Computed values

Within DFT (r2SCAN), GaSe₂Tl (space group I4/mcm, #140) is found to have a volume of 26.5 Å³ per atom. When it is measured, the volume is 26.01 Å³/atom (diffraction). Within r²SCAN+U, Al2MoO6 (space group P42/mnm) is found to have an equilibrium crystal shape (ECS) elongation of 1.74, a particle flatness (Wulff model) of 1, a dominant facet family's share of the equilibrium crystal shape (ECS) area of 45 %, an average surface energy of the equilibrium crystal shape of 1.03 J/m², a nanoparticle formation energy (size 5 nm) of -2.614 eV per atom and a sphericity of the equilibrium crystal shape of 0.89. FeGa₂Mn₃ (space group Cm, #8) was studied in DFT (r2SCAN), where its bulk modulus K equals 90 GPa. Within r²SCAN+rVV10, AcGaO3 (space group Pm-3m) is found to have a volume of 12.2 Å³ per atom. GeIn₂MgN₄(010) surface (space group Pmn2₁, #31) (against: InP) was studied in band alignment (HSE06, as a correction to r²SCAN+rVV10) (remark: about 0.3 eV more on a face of like energy), where its E_CBM − E_CBM(InP) for the most stable facet in HSE06 equals 0.33 eV. Cu₂MgSSe₃Si (space group Cm, #8) was studied in hybrid DFT (HSE06), where its Nv*K* for holes (HSE06) equals 1.1, its HSE06 hole effective mass along the lightest direction equals 0.50 m_0, its maximum effective mass of holes over all directions with the HSE06 hybrid functional equals 1.70 m_0, its minimum same-k energy spacing between the topmost valence band and the next near the valence band maximum in HSE06 equals 0.04 eV, its assured HSE06 complexity factor for holes equals 1.1 and its assured HSE06 hole DOS effective mass equals 0.89 m_0. Within learned potential, on a structure that it relaxed and DFT didn't, Ce₂Co₃Ru(0001) surface (space group R-3m, #166) (slab: large) is found to have an adsorption energy of H₂O predicted by a machine-learned interatomic potential on its own optimized structure, with no DFT optimization of -0.93 eV, an adsorption energy of NH₃ predicted by a machine-learned interatomic potential on its own optimized structure, with no DFT optimization of -0.83 eV and an E_ads(H₂O) − E_ads(NH₃) (MLIP energies, MLIP-relaxed geometry, no DFT relaxation) of -0.103 eV. Ca₂Ir₂O₇ (space group Imma, #74) was studied in DFT (r2SCAN) (remark: the magnetic order is undecided), where its maximum local moment m_max equals 0.75 μ_B, its magnetization equals 0.07 T and its abs((N_↑ − N_↓)/(N_↑ + N_↓)) at EF equals 13 %. Al₂₄SbTi₇(212) surface (space group P4/mmm, #123) was studied in DFT (r2SCAN), where its surface energy per unit area equals 1.47 J/m². Within hybrid DFT (HSE06), AuO₄P (space group C2/c, #15) is found to have a calculated smallest direct band-gap energy Eg,dir of 3.66 eV and a calculated Eg^SOC of 3.72 eV. Within RPBE, Ni₄ScZn(110) surface (space group F-43m, #216) (no spin) is found to have a surface energy per unit area of 1.69 J/m². chalcopyrite As₂SiZn was studied in G0W0 with spin-orbit coupling, where its calculated band gap Eg equals 1.81 eV. Experimentally, it has a band gap of 1.74 eV. Within r²SCAN+rVV10, As₂STe₂ (space group P2₁/c, #14) is found to have a shear modulus of 15 GPa and a Young's modulus (Y) of 36 GPa. Within r²SCANh, Cu₂MgSnTe₄ (space group I-42m, #121) is found to have a calculated band gap Eg of 0.95 eV. OV (space group Pmmn, #59) was studied in hybrid DFT (HSE06), where its formation enthalpy equals -2.48 eV per atom. Measurements on OV (face-centred cubic, Fm-3m) find a formation enthalpy of -431.8 kJ/mol (298 K). Within r²SCAN+rVV10, CdNa₂S₄Sn (space group I-42m, #121) is found to have a volume of 26.3 Å³ per atom. Within DFT (r2SCAN), the (010) surface of Mg2CdSe3 (space group Cc) is found to have an ionisation energy of 6.44 eV. LuPt3B (space group P4mm) (no spin) was studied in DFT (r2SCAN), where its volume equals 15.5 Å³ per atom. Within DFT (r2SCAN), CoHoNi (space group Imma, #74) (remark: 4f moments left out) is found to have a magnetic moment of 0.00 μ_B/atom. ordered Cd₀.₂₅Zn₀.₇₅S(100) surface (space group P-43m, #215) was studied in the study of adsorption in HSE06+D4 (starting from r²SCAN's structures), where its HSE06-D4 adsorption energy of CO equals -0.28 eV. Au₅Pm (space group F-43m, #216) was studied in DFT (r2SCAN), where its density equals 15.78 g/cm3, its energy relative to the most stable decomposition products equals 16 meV/atom and its D(EF) equals 0.46 per eV per atom. Within DD-r²SCANH with spin-orbit coupling, orthorhombic ZnSiN2 (space group Pna21) is found to have a calculated band gap Eg of 5.63 eV. BaGa₂I₆ (space group P4₂/m, #84) was studied in r²SCAN+rVV10, where its density equals 4.15 g/cm3, its energy relative to the most stable decomposition products equals -14 meV/atom and its E_coh per atom equals 2.94 eV per atom. PbSe₃ (space group P2₁/m, #11) was studied in optB86b-vdW, where its calculated band gap Eg equals 0.20 eV. Within r²SCAN+U, Sr8Cu7HgF32 (space group Immm) is found to have a calculated band gap Eg of 3.00 eV. Within DFT (r2SCAN), Ni3RhGe8 (space group Pm-3m) is found to have a magnetic moment of 0.00 μ_B/atom. Co incorporated on the Ga sublattice in AgGaSTe (space group Cc, #9) was studied in r²SCAN+rVV10, against HSE06's band edges, where its EA − EV equals 0.40 eV, its distance of the deepest charge transition level from the closer band edge equals 0.40 eV, its defect emission peak energy equals 1.11 eV and its classical capture barrier equals 2.56 eV. Within DFT (r2SCAN), Os₂Ti₃ (space group P4/mmm, #123) is found to have a bulk modulus K of 206 GPa. GaS (space group Pnnm, #58) was studied in DFT (r2SCAN), where its calculated band gap Eg equals 2.14 eV. When GaS (phase not stated) is measured, the band gap is 2.5 eV (indirect, bulk). Within hybrid DFT (HSE06), In₂O₃ (space group Pnma, #62) is found to have a calculated smallest direct band-gap energy Eg,dir of 1.74 eV. In the lab, In2O3 (cubic, Ia-3) shows a band gap of 2.8 eV. Within DFT (r2SCAN), GeMgPr (space group P4/nmm, #129) (remark: 4f moments left out) is found to have a maximum local moment m_max of 0.30 μ_B, a magnetization of 0.13 T, an abs((N_↑ − N_↓)/(N_↑ + N_↓)) at EF of 15 % and an energy of the lowest non-ferromagnetic order relative to the ferromagnetic state of 21 meV per magnetic atom. Hf₂NbTl (space group P4/mmm, #123) (face: (1 1 0)) was studied in DFT (r2SCAN), where its surface energy γ of the (110) face with its energetically favored termination equals 1.32 J/m² and its (110) work function for the energetically most favorable termination equals 4.24 eV.